Formula  Symmetry  Case  Functional  Remark  Result  experimental value
S2SeTe2Zn5  Cm  (010) face, 8.1 Å film  r²SCAN+rVV10  -  specific surface energy 0.48 J/m²  -
HfS6TiZr  Cm  two-dimensional (2D) nanosheet, 1 layer  HSE06+D3  -  valence band maximum below the vacuum level 6.78 eV  -
CuInSn  -  film, in (101) orientation,, about 11 Å thick ({111} on the underlying cubic axes), with Pd for the outermost In  GGA-PBEsol  -  mean NN distance 2.648 Å; thickness excluding van der Waals radii 9.320 Å; d_NN between a substituted site and the rest of the film 2.731 Å  -
Ba2CaLi4P4Sr  C2/m  -  SevenNet-0 (machine-learned potential)  -  polycrystalline transverse sound velocity 2.432 km/s; elastic Debye temperature θ_D 284.1 K  -
Co6FeGe  P-6m2  neutral Fe_Co (site 1 of 2), 24-atom cell, from the pure elements  GGA-PBEsol  -  formation enthalpy 0.04 eV  -
SeSr6Te5  C2/m  -  GGA-PBEsol  doubtful  electron effective mass 0.35 m_e  -
AgCdCsTe2  I-4m2  Zn_Cd, 1 in 5  HSE06  doubtful: it includes the strain energy of another functional's geometry  substitution energy E_sub 0.11 eV  -
CuMgNiSc  F-43m  neutral Mg_Cu, 32-atom cell, from the pure elements  r²SCAN  -  formation enthalpy 0.77 eV  -
AuCl2IRb4  P2/m  S_Cl (site 2 of 2), 1 in 8  r²SCAN  -  total spin magnetic moment of the cell 1 μ_B; maximum local spin moment 0.876 μ_B  -
Ge2SeTe  R3m  two-dimensional (2D) nanosheet, 1 layer  HSE06  doubtful  valence band maximum below the vacuum level 4.22 eV  -
TaNbAl2F10  C2/m  -  mBEEF  doubtful: it includes the strain energy of another functional's geometry  E_mix (ref. NbAlF5 and TaAlF5, both Immm) 18.13 meV atom⁻¹  -
Ge2HfTi3  Fmm2  -  PET-OMAD-S (machine-learned potential)  -  bulk modulus B_0 124 GPa  -
InTi3  I4/mmm  (100) face, 4.0 Å film  LDA  -  density of states within about 0.2 eV of the Fermi energy 1.468 states/eV per atom  -
Ba2In6Sn  P-3m1  (10-10) surface, 11.7 Å film  SG4  -  work function φ 2.84 eV  -
MoPd2  Cmcm  (100) surface, 12.3 Å film  GGA-PBEsol  -  specific surface energy 2.56 J/m²  -
CaPd5Sc4  P4/mmm  (110) face, 9.4 Å film  GGA-PBEsol  -  work function φ 3.47 eV  -
AgHgIS  Pmma  -  r²SCAN  -  V/N 29.9 Å3/atom  volume 29.06 Å³/atom (diffraction)
Au2V3  I4/mmm  -  LDA  -  density of states within about 0.2 eV of the Fermi energy 0.812 states/eV per atom  -
PPd6Sb2  P-62m  (10-10) face, 18.0 Å film  HSEsol  -  work function φ 4.76 eV  -
Pt2Se3Te  Pm  two-dimensional (2D) nanosheet, 1 layer  r²SCAN+D3(BJ)  doubtful  valence band maximum below the vacuum level 5.18 eV  -
CoHfInIr  F-43m  (110) face, 4.5 Å film  PBEsol+DMFT  -  maximum dynamically screened moment of a d shell in the paramagnetic state 0.266 μ_B; largest unscreened (instantaneous) d-shell local moment 1.450 μ_B; QP mass enhancement 1.338  -
GeSi  Amm2  neutral V_Ge (next to 1 Ge and 3 Si), under +1.5% of biaxial strain in the (10-10) plane, 32-atom cell, Ge-rich  HSE06  doubtful: it includes the strain energy of another functional's geometry  formation enthalpy 3.16 eV  -
CGeSi2  Pmc21  neutral V_Ge (site 2 of 2), 32-atom cell, from the pure elements  SevenNet-0 (machine-learned potential)  doubtful: it relaxed to a cell whose proportions differ from the given one's by over 8%  formation enthalpy 0.35 eV  -
SbSiTi  P4/nmm  (100) face, 5.4 Å film  HSE06  -  theoretical energy band gap 0.00 eV  -